DFT results

Formula, Space group, System, measured, Functional, Remark, Result
Nb2WMoSe8, Pmm2, -1% biaxial strain in the (010) plane, -, GFN1-xTB (tight binding), -, cell volume per atom 18.2 Å³ per atom
Sc₃InN₄, R-3m, -, -, DFT-PBEsol, without LO-TO splitting, top zone-centre optical mode 634 cm⁻¹
Tl₂BrI, P4/mmm, -, -, DFT-PBEsol, -, heat of formation -0.80 eV/atom
HfSeS, P-3m1, +1.5% biaxial strain in the (0001) plane, -, r2SCAN+rVV10, -, hole eff. mass (directional harmonic avg.) 0.297 mₑ; total energy per atom referenced to zero strain 5.239 meV atom⁻¹; mean in-plane normal stress in the tension-positive convention 2.301 GPa
cubic ReO₃, Pm-3m, under uniaxial strain of +2% in the [001] direction, "unstrained ReO3 (Pm-3m): band gap 0 eV (a metal, no gap)", DFT-PBE, -, calculated E_gap 0.00 eV
AuScAg₂, Fm-3m, at the lattice parameters of AuScZn₂, -, DFT-r2SCAN, -, electronic density of states near the Fermi level (within about 0.2 eV) 0.556 states/eV per atom; average Fermi velocity 6.046 10⁵ m/s
Cd₂AsBr, P3m1, -, -, PBEsol+D3(BJ), doubtful: the cell is unstable against strain in DFT, elastic stiffness c11 52.02 GPa; elastic stiffness c12 65.11 GPa; elastic stiffness c13 15.20 GPa; elastic stiffness c33 36.30 GPa; elastic stiffness c44 3.33 GPa
Nb₂CoAl, F-43m, -, -, DFT-PBE, -, ρ 7.252 g/cc; mean distance to the closest neighbouring atom 2.724 Å; unit cell dimension a 6.290 Å; Nb-site bond length averaged over the 8 nearest neighbours 2.724 Å
CrB, Cmcm, +2% uniaxial strain along [010], unstrained CrB (Cmcm): volume 8.55 Å³/atom (diffraction), PET-OMat-S (machine-learned potential), -, cell volume per atom 8.4 Å³ per atom
SnSi₂O₆, C2, (001) in-plane biaxial strain of -1.6%, -, DFT-PBEsol, -, cell volume per atom 13.7 Å³ per atom
cubic CsPbBr3, Pm-3m, +1.2% uniaxial strain along [110], unstrained CsPbBr3 (Pm-3m): volume 40.45 Å³/atom (diffraction), CHGNet 0.3.0 (machine-learned potential), -, cell volume per atom 43.9 Å³ per atom
W₃Mo, P2/m, under uniaxial strain of -0.75% in the [100] direction, -, DFT (LDA), -, cell volume per atom 15.4 Å³ per atom
PbSe, -, sheet, -, DFT-PBEsol, -, calculated E_gap 1.12 eV
Ba₂SnTiO₆, P4mm, initial space group P4mm, -, DFT-r2SCAN, -, unit cell dimension a 5.731 Å; unit cell dimension c 4.136 Å; ρ 6.567 g/cc; mean distance to the closest neighbouring atom 2.142 Å; minimum pair distance r_min around Sn sites 2.063 Å
TiV₂NbO₈, Cmmm, -, -, DFT (LDA), -, net magnetization 0.25 μ_B/atom
NbMoN₂, P6₃/mmc, under uniaxial strain of +1.6% in the [0001] direction, -, DFT-PBE, -, mean transverse normal strain -0.355 %
Ga₃AlAs₄, Amm2, -, -, GFN1-xTB (tight binding), -, cell volume per atom 23.4 Å³ per atom
WMoS₂Se₂, P3m1, -, -, PET-MAD-S 1.6 (machine-learned potential), doubtful: it includes the strain energy of another functional's geometry, heat of formation -0.80 eV/atom
h-BN, -, at p = 3 GPa, -, rev-vdW-DF2, -, relative volume change -6.323 %
NiTa₂, Fm-3m, -, NiTa2 (I4/mcm): volume 15.69 Å³/atom (diffraction), SevenNet-l3i5 (machine-learned potential), -, cell volume per atom 17.1 Å³ per atom
V₄AlTe₈, F-43m, at the lattice parameters of Nb₄AlTe₈, -, DFT-r2SCAN, -, maximum site-projected spin moment 1.989 μB
La2BiAlO6, P4/mmm, -, -, DFT-PBEsol, -, ρ 7.268 g/cc; mean distance to the closest neighbouring atom 2.115 Å; unit cell dimension a 4.160 Å; unit cell dimension c 8.052 Å; Bi-site bond length averaged over the 6 nearest neighbours 2.140 Å
RuCo, R-3m, shear strain of +2.25% between the [11-20] and [0001] directions, -, DFT-PBEsol, not the ground state, mean distance to the closest neighbouring atom 2.521 Å; shortest Ru–neighbor distance in the first coordination shell 2.521 Å; longest Ru bond length in the first coordination shell 2.581 Å
AlBAs2, P-3m1, -, -, DFT (LDA), -, electronic density of states near the Fermi level (within about 0.2 eV) 0.333 states/eV per atom